Calculated properties

| formula | symmetry | case | functional | remark | calculated bandgap [eV] | measured |
|---|---|---|---|---|---|---|
| ZrSn2S4Se2 | #8 | - | r2SCAN+D3(BJ) | - | 0.89 | - |
| GaAl2Sb3(11-20) slab | #156 | 8.7 Å film | WC | - | 0.75 | - |
| InAs | - | (110) slab, about 13 Å thick | HSE06@PBE | - | 0.90 | - |
| GeBiSbTe4 | R3m | - | hybrid DFT (HSE06) | doubtful: the step to a band edge, which was taken from another method's bands, may not hold here | 0.37 | GeBiSbTe4 (trigonal, R-3m): band gap 0.2 eV |
| Ge2SeTe | #26 | two-dimensional structure, 1 layer | HSE06@PBE | - | 1.23 | - |
| CdZnS2(11-20) slab | #156 | 5.9 Å film | HSE06+D3(BJ) | - | 3.42 | - |
| SnP | - | (100) film, about 12 Å thick | WC | - | 0.00 | - |
| SnGeSe2 | #31 | - | B3LYP | - | 1.36 | - |
| NaGaTe2 | #140 | - | DFT (PBEsol) | doubtful: the gap is so narrow that the bands may be crossed or inverted | 0.06 | - |
| γ-InSe | R3m | sheet, 2 layers | r2SCAN+D3(BJ) | - | 1.49 | InSe (R3m): band gap 1.47 eV (nanostructure, 5 layers, 300 K, Photoluminescence) |
| TlGaS2 | #156 | two-dimensional structure, 4 layers | PBEsol+D3 | - | 0.00 | bulk TlGaS2 (monoclinic layered, C2/c): band gap 2.55 eV (10 K) |
| LuNaSSe | #109 | - | DFT (r2SCAN) | - | 2.32 | - |
| Bi3SbS2TeSe3 | #8 | two-dimensional structure, 1 layer | HSE06@PBE | - | 1.32 | - |
| rutile TiO2 | P42/mnm | - | DFT (PBE) | - | 1.78 | band gap 3.05 eV (rutile, approximate) |
| CdHfO3 | #8 | - | DFT (PBE) | - | 2.06 | - |
| MoSeTe | #156 | two-dimensional structure, 1 layer | SCAN | - | 1.46 | - |
| Na2SnO3 | #15 | - | DFT (PBEsol) | - | 2.68 | band gap 4.2 eV (powder, diffuse reflectance at room temperature) |
| InSb3Se2STe3 | - | two-dimensional structure | HSE06@PBE | - | 0.99 | - |
| As4S3Se3 | #8 | two-dimensional structure, 2 layers | DFT (LDA) | - | 0.74 | bulk As4S3Se3 (amorphous): optical gap 2.0 eV |
| CoAl | - | (110) film, about 8 Å thick, with Ge for the outermost Al | DFT (r2SCAN) | - | 0.00 | - |
| GeSSe | #10 | two-dimensional structure, 2 layers | DFT (PBEsol) | - | 0.00 | - |
| Ni2Cu(11-20) slab | #164 | 5.0 Å film | DFT (PBE) | - | 0.00 | - |
| TaMoN2(10-10) slab | #164 | 10.0 Å film | DFT (PBEsol) | - | 0.00 | - |
| Ni2GeSi(1 0 0) slab | #31 | 10.2 Å film | optB88-vdW | - | 0.00 | - |